DFT results

Calculations on AlB2-type ScB2 (P6/mmm) with PW91 yield a product of resistivity and electron mean free path in the ab plane of 9.471 10⁻¹⁶ Ω m² and a ρ0 × λ (∥ c) of 11.63 10⁻¹⁶ Ω m².
Calculations on tetragonal B₂AsSb (#115) (+3% biaxial strain in the (100) plane) with PET-OMat-S (machine-learned potential) yield an average volume per atom of 17.0 Å³/atom.
Calculations on rhombohedral MgZnSe₂ (#166) with DFT (PBEsol) yield a unit-cell edge length a of 3.793 Å, a lattice constant c of 18.59 Å, a calculated density of 5.326 g/cm³ and a mean nearest-neighbour (NN) spacing of 2.664 Å.
With DFT (r2SCAN), we obtain for tetragonal ScAl₂N₃ (#119) (remark: doubtful) a harmonic average of the effective mass of holes over crystal directions of 1.760 m0.
Calculations on TiZrC2 (I41/amd) with DFT (r2SCAN) yield an average volume per atom of 11.7 Å³/atom.
With DFT (PBEsol), we obtain for GaAlP2 (P-4m2) (+3.6% biaxial strain in the (110) plane) an average volume per atom of 21.0 Å³/atom.
Calculations on tetragonal NbRh (#123) with DFT (LDA) yield a formation energy from the elements of -0.44 eV per atom.
With DFT (PBEsol), we obtain for rock-salt RbCl (#225) (at 0.5 GPa) (remark: doubtful) an average linear CTE at room temperature of 32.14 ppm/K and an average Grüneisen parameter at room temperature of 1.543. In experiments on RbCl (Fm-3m) at ambient pressure, the linear thermal expansion coefficient is 38.13 10⁻⁶/K (powder, 293 to 463 K, X-ray diffraction). In experiments on RbCl (rock salt, Fm-3m) at ambient pressure, the Grüneisen parameter is 1.439 (298 K).
With DFT (PBEsol), we obtain for hexagonal ZrWAlC (#186) a formation energy from the elements of -0.43 eV per atom.
With DFT (PBEsol), we obtain for half-Heusler MgPdSb a C44 of 35.99 GPa, a Poisson's ratio from the Hill-averaged bulk and shear moduli of 0.339, a speed of sound (longitudinal, polycrystalline) of 4.456 km/s, a S-wave velocity of the polycrystalline material of 2.198 km/s and a Debye temperature from elastic constants of 268.4 K. In the lab, it shows a Debye temperature of 282 K (polycrystal, calorimetric, low-temperature heat capacity).
Calculations on beta1-Ni₃Si with DFT (r2SCAN) yield a ⟨vF⟩ of 1.731 10⁵ m/s.
Calculations on cubic CaBr₂ (#225) with revTPSS yield a formation energy from the elements of -2.13 eV per atom. Experimentally, CaBr2 (Pnnm) has a formation enthalpy of -682.8 kJ/mol.